Crystal, Space group, Functional, Remark, Result, measured
gallium mononitride, -, revTPSS, -, heat of formation -0.48 eV/atom, formation enthalpy -130 kJ/mol (a quantity whose measured values have been debated)
CeNiC2, Amm2, HSE06 hybrid DFT, -, average volume per atom 13.4 A^3/atom, -
barium diazide, P21/m, revPBE+D3, "of the electrons alone, at long wavelengths", refr. index 1.72; n_max − n_min 0.325, -
Lu5Sn3, P63/mcm, r2SCAN+rVV10, -, a 8.683 angstrom; lattice parameter c 6.316 angstrom, -
trippkeite copper(II) metaarsenite, -, BEEF-vdW, -, μ_spin(Cu) 0.61 Bohr magnetons, -
monoclinic sodium metathioantimonite, C2/c, "HSE06, corrected for spin-orbit coupling", -, calculated bandgap energy 1.60 eV, "optical gap 1.73 eV (at room temperature, by diffuse reflectance, on a powder)"
hexagonal close-packed thulium, -, GGA-PBEsol, -, polycrystalline shear modulus G 32.9 GPa; Young's modulus of a randomly oriented polycrystal 80.5 GPa; polycrystalline Poisson's ratio ν 0.223; elastic stiffness constant C11 92.5 GPa; elastic stiffness constant C12 27.5 GPa; elastic stiffness constant C13 24.6 GPa, "shear modulus 30.4 GPa (hcp, 300 K), Young's modulus 75.5 GPa (hcp), Poisson's ratio 0.217 (hcp), C11 92.5 GPa (ultrasonic velocities at room temperature), C12 33.5 GPa (ultrasonic velocities at room temperature)"
GdPt, Pnma, HSE06+D3, -, heat of formation -1.27 eV/atom, "formation enthalpy -218.6 kJ/mol (powder, direct synthesis calorimetry)"
C11b moly disilicide, -, rev-vdW-DF2, -, elastic stiffness constant C33 493 GPa; elastic stiffness constant C44 194 GPa; elastic stiffness constant C66 191 GPa, "C33 514.5 GPa, C44 207 GPa (C11b, single crystal, 0 K values), C66 193.6 GPa"
tetragonal lanthanum carbide, I4/mmm, LAK, -, a 4.007 angstrom; lattice parameter c 6.625 angstrom, "a = 3.94, c = 6.572 Å (body-centred tetragonal)"
chalcopyrite silver selenogallate, -, HSE06 hybrid DFT, -, calculated Eg^dir 1.40 eV, "band gap 1.8 eV (chalcopyrite, 298 K, direct)"
SiS2-type beryllium dibromide, -, HSE06 hybrid DFT, -, a 6.449 angstrom; b lattice parameter 11.491 angstrom; lattice parameter c 5.562 angstrom, "a = 5.569, b = 10.405, c = 5.543 Å (diffraction, on the paper's own axes)"
rutile titanium(IV) oxide, P42/mnm, B3LYP, -, polycrystalline shear modulus G 123 GPa; Young's modulus of a randomly oriented polycrystal 313 GPa; polycrystalline Poisson's ratio ν 0.269; elastic stiffness constant C11 286 GPa; elastic stiffness constant C12 177 GPa; elastic stiffness constant C13 160 GPa, "shear modulus 111 GPa (rutile), Young's modulus 284.2 GPa (density 4250 kg/m3, read from graph), Poisson's ratio 0.27 (rutile, ceramic, fully dense), C11 267.4 GPa (rutile, single crystal), C12 173.3 GPa (rutile, single crystal), C13 149.57 GPa (rutile, single crystal, 298 K)"
copper cobalt tin sulphide, I-42m, revPBE+D3, D3 may have made this false; without LO-TO splitting, ω_max(Γ) 352 cm^-1, -
indium mononitride, -, r2SCANh, without LO-TO splitting, ω_max(Γ) 589 cm^-1, "InN (F-43m): highest zone-centre phonon 457 cm⁻¹ (film, Raman scattering)"
scheelite-type sodium metaperiodate, -, DFT-LDA, -, a 5.204 angstrom; lattice parameter c 11.363 angstrom, "a = 5.33, c = 11.95 Å (H0_4 type)"